DFT results

Calculations on Al$_3$Au$_6$Y$_2$ [R$\bar{3}$c] with DFT-r2SCAN yield a bandwidth of hyperbolic dispersion of 0.00 eV and an average interband contribution to Im(ε) in the 800–2500 nm range of 47.

Calculations on UCdCsTe$_3$ [Cmcm] with r2SCAN+rVV10 yield a net spin moment of 0.5 Bohr magnetons per atom.

Calculations on Sc$_6$C$_2$ON$_2$ [C2/m] with DFT-r2SCAN yield a total solar absorptance of an opaque surface of 65 %, a fraction of daylight transmitted by a 10-nm-thick film of 44 %, a bandwidth of hyperbolic dispersion of 0.00 eV and an average interband contribution to Im(ε) in the 800–2500 nm range of 8.7.

Calculations on C$_4$H$_9$NO$_3$ [P2$_1$2$_1$2$_1$] with r2SCAN+rVV10 yield a formation energy of -0.5 eV atom⁻¹. Experiment gives it a formation enthalpy of -776.3 kJ/mol.

With DFT-r2SCAN, we obtain for Pd$_4$Ba$_2$Ge$_3$Sb [P$\bar{4}$m2] a N_5d(E$_F$) of Ba in states/(eV·Ba atom) of 0.49, a N_4d(E$_F$) of Pd in states/(eV·Pd atom) of 0.29, a N_4s(E$_F$) of Ge in states/(eV·Ge atom) of 0.055, a N_4p(E$_F$) of Ge in states/(eV·Ge atom) of 0.70, a N_5s(E$_F$) of Sb in states/(eV·Sb atom) of 0.025 and a N_5p(E$_F$) of Sb in states/(eV·Sb atom) of 0.44.

Calculations on Zn$_2$PtSr$_2$ [C2/m] with DFT-r2SCAN yield a volume-normalized absorption cross section of a small nanosphere in water (400–700 nm) of 31 μm²/μm³ and a volume-normalized absorption cross section of a small nanosphere in water (700–1350 nm) of 7.4 μm²/μm³.

With DFT-r2SCAN, we obtain for TaHfSi [I4/mmm] a hafnium electric field gradient (V$_{zz}$) of -19.3 ×10²¹ V/m², an electric field gradient asymmetry η at the hafnium nucleus of 0.00, a Hf quadrupolar coupling constant C$_Q$ (absolute value) of 1574 MHz, a highest NQR transition frequency for Hf of 337 MHz, a tantalum electric field gradient (V$_{zz}$) of -6.94 ×10²¹ V/m² and an electric field gradient asymmetry η at the tantalum nucleus of 0.69.

With DFT-r2SCAN, we obtain for Al$_4$Zn$_2$Ba [Cmmm] a mean Ba Bader volume of 25.9 Å³, a mean Zn Bader volume of 22.6 Å³ and a mean Al Bader volume of 17.9 Å³.

With DFT-r2SCAN, we obtain for Al$_4$MoW$_2$Ge$_2$ [C2] a reflectance at 450 nm of 44 %, a reflectance at 550 nm of 44 %, a reflectance at 633 nm of 45 % and a reflectance at 650 nm of 46 %.

With DFT-r2SCAN, we obtain for Sn$_3$InSc$_2$ [I4$_1$/amd] a number of electrons in occupied 5s states per Sn atom of 1.4, a DOS-weighted average of E − E$_F$ over occupied Sn 5s states of -7.25 eV, a number of electrons in occupied 5p states per Sn atom of 2.8 and a DOS-weighted average of E − E$_F$ over occupied Sn 5p states of -2.84 eV.

Calculations on PaK$_3$Cl$_7$ [Cm] with DFT-HSE06 yield a theoretical bandgap energy of 3.3 eV.

Calculations on IrMnGe [P$\bar{6}$2m] with DFT-r2SCAN yield a number of electrons in occupied 3d states per Mn atom of 5.5, a DOS-weighted average of E − E$_F$ over occupied Mn 3d states of -3.26 eV, a number of electrons in occupied 5d states per Ir atom of 8.2, a DOS-weighted average of E − E$_F$ over occupied Ir 5d states of -3.29 eV, a number of electrons in occupied 4s states per Ge atom of 1.4 and a DOS-weighted average of E − E$_F$ over occupied Ge 4s states of -10.07 eV.

Calculations on BaNpO$_4$(OH)·H$_2$O [P$\bar{1}$] with DFT-r2SCAN yield a DOS effective mass m$_d$* of the conduction band of 41 mₑ, a conduction-band effective DOS at 300 K of 6.5e+21 cm⁻³, an E$_{CB2}$ − E$_{CB1}$ of 0.09 eV, a hole effective mass of 4.8 mₑ, a hole DOS mass m$_{dh}$ of 4.5 mₑ and a valence-band effective DOS at 300 K of 2.4e+20 cm⁻³.

Calculations on Ca3Zn2Sb4 [C2/m] with r2SCAN+rVV10 yield a minimum Zn–Sb interatomic distance of 2.72 Å and a minimum Ca–Sb interatomic distance of 3.10 Å.

With DFT-r2SCAN, we obtain for alpha-Al$_2$BaGe$_2$ an imaginary part of the interband dielectric function at 3 eV of 27 and an imaginary part of the interband dielectric function at 5 eV of 8.0.

Calculations on LaTe2 [Pma2] with r2SCAN+rVV10 yield a N_5d(E$_F$) of La in states/(eV·La atom) of 0.086, a N_4f(E$_F$) of La in states/(eV·La atom) of 0.021, a N_5s(E$_F$) of Te in states/(eV·Te atom) of 0.005 and a N_5p(E$_F$) of Te in states/(eV·Te atom) of 0.075.

Calculations on B2 HfRu [Pm-3m] with DFT-r2SCAN yield an unscreened free-carrier plasma energy ħω_p of 4.19 eV, an energy of the lowest plasmon mode of 12.86 eV, a total solar absorptance of an opaque surface of 48 %, a fraction of daylight transmitted by a 10-nm-thick film of 22 % and an average interband contribution to Im(ε) in the 800–2500 nm range of 26.

With r2SCAN+rVV10 shifted to the HSE06 gap, we obtain for C$_5$H$_{10}$N$_2$O [Cc] a refractive index n for 589 nm light polarised at 27° to the c axis of 1.55, a b-axis refractive index at 589 nm of 1.64 and a n(589 nm) at 42° from the a axis of 1.72.

With DFT-r2SCAN, we obtain for NbRhZn2 [F-43m] a reflectance at 450 nm of 56 %, a reflectance at 550 nm of 61 %, a reflectance at 633 nm of 71 % and a reflectance at 650 nm of 70 %.

With DFT-HSE06, we obtain for Nb$_4$CaO$_6$ [P4/mmm] a theoretical bandgap energy of 0.0 eV.

With r2SCAN+rVV10, we obtain for LiCsTeBr$_6$ [P312] an energy offset between the first and second valence bands of 0.35 eV.

With DFT-r2SCAN, we obtain for Cu$_3$GeO$_4$ [Cm] a C$_{46}$ of -9.4 GPa.

With DFT-r2SCAN, we obtain for NiErB$_4$ [I4/mmm] a bulk elastic modulus of 201 GPa.

Calculations on AlCuIrMg$_3$Y$_3$ [P$\bar{6}$] with DFT-r2SCAN yield a C$_{11}$ of 92.3 GPa, a C$_{12}$ of 40.7 GPa, a C$_{13}$ of 59.7 GPa, a C$_{33}$ of 98.5 GPa and a C$_{44}$ of 48.4 GPa.

With DFT-r2SCAN, we obtain for ordered YbIn$_{1.5}$Ga$_{0.5}$ [P3m1] a reflectance at 450 nm of 61 %, a reflectance at 550 nm of 66 %, a reflectance at 633 nm of 60 % and a reflectance at 650 nm of 58 %.

Calculations on Zn$_4$Ni$_2$Ca [I4/mmm] with DFT-r2SCAN yield a formation energy of -0.2 eV atom⁻¹.

With r2SCAN+SOC, we obtain for C$_7$H$_2$Br$_2$FN [P2$_1$/c] a SOC-corrected r2SCAN band gap of 3.39 eV.

Calculations on AgNi2Se3 [P-3m1] with DFT-r2SCAN yield a number of electrons in occupied 4d states per Ag atom of 9.9, a DOS-weighted average of E − E$_F$ over occupied Ag 4d states of -3.83 eV, a number of electrons in occupied 3d states per Ni atom of 8.7, a DOS-weighted average of E − E$_F$ over occupied Ni 3d states of -1.87 eV, a number of electrons in occupied 4p states per Se atom of 4.5 and a DOS-weighted average of E − E$_F$ over occupied Se 4p states of -3.42 eV.

Calculations on Bi$_2$AsS [R$\bar{3}$m] with r2SCAN+rVV10 (remark: elastically unstable) yield a C$_{11}$ of 90.6 GPa, a C$_{12}$ of 51.4 GPa, a C$_{13}$ of 62.5 GPa, a C$_{33}$ of 117 GPa, a C$_{44}$ of 28.9 GPa and a C$_{14}$ of 25.7 GPa.

Calculations on BeLi$_2$B$_2$O$_5$ [C2/c] with DFT-r2SCAN yield an electron band mass of 0.67 mₑ.

Calculations on OsMnPb$_2$O$_8$ [Cmmm] with DFT-r2SCAN yield a N(E$_F$) including spin-orbit coupling of 0.16 per eV per atom.

With DFT-r2SCAN, we obtain for Sc3Zr [P-6m2] a zirconium electric field gradient (V$_{zz}$) of 7.58 ×10²¹ V/m², an electric field gradient asymmetry η at the zirconium nucleus of 0.00, a Zr quadrupolar coupling constant C$_Q$ (absolute value) of 32.3 MHz and a highest NQR transition frequency for Zr of 9.68 MHz.